First-principles data

| Formula | Space group | Case | experimental value | Method | Remark | Result |
|---|---|---|---|---|---|---|
| Li3AgCl3Br | I4mm | (100) surface, 7.8 Å film | - | PBE | - | electron affinity 3.2 eV |
| Al2InScN4 | I-4, tetragonal | lead substituting for indium, -1% biaxial strain in the (001) plane, 1/4 doping | - | PBEsol | - | substitution energy 2.3 eV |
| α-SnSe | Pnma, orthorhombic | sheet, 3-layer-thick film | bulk SnSe (orthorhombic layered, Pnma): smallest direct gap 1.06 eV (single crystal, 300 K, spectroscopic ellipsometry) | LDA | - | calculated smallest direct gap 0.818 eV |
| Bi5GaIn4(100) surface | I-4m2, tetragonal | film thickness 4.8 Å | - | WC | - | calculated band gap 0.6 eV |
| Sn2CuAu | P-3m1, trigonal | - | - | PET-MAD-S 1.6 (machine-learned potential) | without LO-TO splitting | top optical phonon 204 cm-1 |
| ZrHf3Se8 | P2/m, monoclinic | - | - | PET-OMAD-S+D3(BJ) (machine-learned potential) | - | energy of formation -1.3 eV/atom |
| BeGeAs2(11-20) surface | R3m, rhombohedral | film thickness 5.7 Å | - | SevenNet-l3i5 (machine-learned potential) | - | surface energy 0.6 J/m2 |
| Ti2RuAl | P4/mmm | - | - | PBEsol | - | density of states within about 0.2 eV of the Fermi level 0.969 states/eV per atom; mean Fermi velocity 2.233 10⁵ m/s; shear modulus (Hill average) 54.01 GPa; Young's modulus (Hill average) 145.7 GPa; elastic constant C11 226.3 GPa; elastic constant C12 125.8 GPa |
| Hf2TiS6 | C2/m | sheet, 2 layers | - | r²SCAN | - | ionization energy 6.4 eV |
| Mg5ZnO6 | C2/m | - | - | PBE | - | calculated band gap 3.5 eV |
| AlYSi | Cmcm, orthorhombic | - | - | PET-OMat-S (machine-learned potential) | - | energy of formation -0.6 eV/atom |
| NbTa2N3(10-10) surface | P-62m, hexagonal | film thickness 17.7 Å | - | PBE | - | surface energy 3.1 J/m2 |
| TaNb2C3 | P2/m | neutral Nb vacancy (site 3 of 3), 24-atom cell, from the pure elements | - | PBEsol | - | defect formation energy 5.0 eV |
| Al2NiNb(100) surface | I-4m2, tetragonal | film thickness 3.8 Å | - | PBE | - | work function 3.9 eV |
| W2Mo2Ge3Si5 | Pm | neutral Si-on-W antisite (next to 4 Ge and 6 Si), 24-atom cell, from the pure elements | - | PBE | doubtful: it includes the strain energy of another functional's geometry | defect formation energy 4.3 eV |
| SnHfO4 | Cmmm, orthorhombic | - | - | PBE | - | energy of formation -2.5 eV/atom |
| GaInSSe | R3m, rhombohedral | - | - | SevenNet-0+D3(BJ) (machine-learned potential) | - | shear modulus (Hill average) 14.13 GPa; Young's modulus (Hill average) 37.01 GPa; elastic constant C11 72.95 GPa; elastic constant C12 30.62 GPa; elastic constant C13 13.60 GPa; elastic constant C33 44.79 GPa |
| SnCdO3 | C2/m, monoclinic | neutral oxygen-site vacancy (next to 1 Cd and 2 Sn), 30-atom supercell, referenced to the pure elements | - | MACE-MPA-0 (machine-learned potential) | - | defect formation energy 3.8 eV |
| TiHfS2Se2 | Pm, monoclinic | - | - | PBE+D3(BJ) | - | mean spacing of the layers 5.843 Å |
| SiGe | Cm, monoclinic | neutral silicon-site vacancy (next to 2 Ge and 2 Si), 36-atom supercell | - | HSE06 | doubtful | net spin moment of the cell 2 μB |
| spinel TiCrCuS4 | Imma, orthorhombic | - | - | r²SCAN | - | volume 18 Å³/atom |
| Pb2SnS2Te | P3m1 | (11-20) surface, 4.3 Å film | - | PBE | - | ionization energy 4.6 eV |
| rutile MnF2 | P42/mnm, tetragonal | neutral lithium interstitial, 24-atom supercell | - | revPBE | doubtful | net spin moment of the cell 0.008 μB; largest spin moment on one atom 4.385 μB |
| TiSc2SiO7 | Cm, monoclinic | - | - | LDA | - | volume 12 Å³/atom |
| cadmoselite (CdSe) | - | (10-10) surface plane, film thickness 11.4 Å | - | PET-MAD-S 1.6 (machine-learned potential) | - | surface energy 0.3 J/m2 |
| 3R-MoTe2 | - | sheet, layer number N = 1 | MoTe2 (P63/mmc): ionisation energy 4.9 eV ((0001) face, photoemission) | r²SCAN | - | ionization energy 5.0 eV |
| ZrMg2O4 | I-42d, tetragonal | nitrogen substituting for oxygen, N doping level: 6.25% | - | r²SCAN | - | net spin moment of the cell 1 μB; largest spin moment on one atom 0.640 μB |
| Al2CuIr | P4/mmm, tetragonal | - | - | PET-OMAD-S (machine-learned potential) | - | energy of formation -0.6 eV/atom |
| Nb2O5 | Pmmn, orthorhombic | - | Nb2O5 (C2/c): volume 11.91 Å³/atom (diffraction) | PBEsol | - | volume 14 Å³/atom |
| WSiC2 | P63mc, hexagonal | neutral tungsten-site vacancy, 32-atom supercell, referenced to the pure elements | - | PET-OMat-S (machine-learned potential) | - | defect formation energy 2.5 eV |
| AlNaSi | Cmme, orthorhombic | copper substituting for silicon, -1% biaxial strain in the (110) plane, 1/8 doping | - | PBE | - | lattice constant a 5.787 Å; lattice constant b 5.882 Å; lattice constant c 7.275 Å; mean distance from the doped site to its 4 nearest neighbours 2.470 Å; change in volume per atom -0.238 % |
| Li3AgPd2H4 | Amm2 | - | - | PBE | doubtful: it relaxed to a cell whose proportions differ from the given one's by over 8% | volume 10 Å³/atom |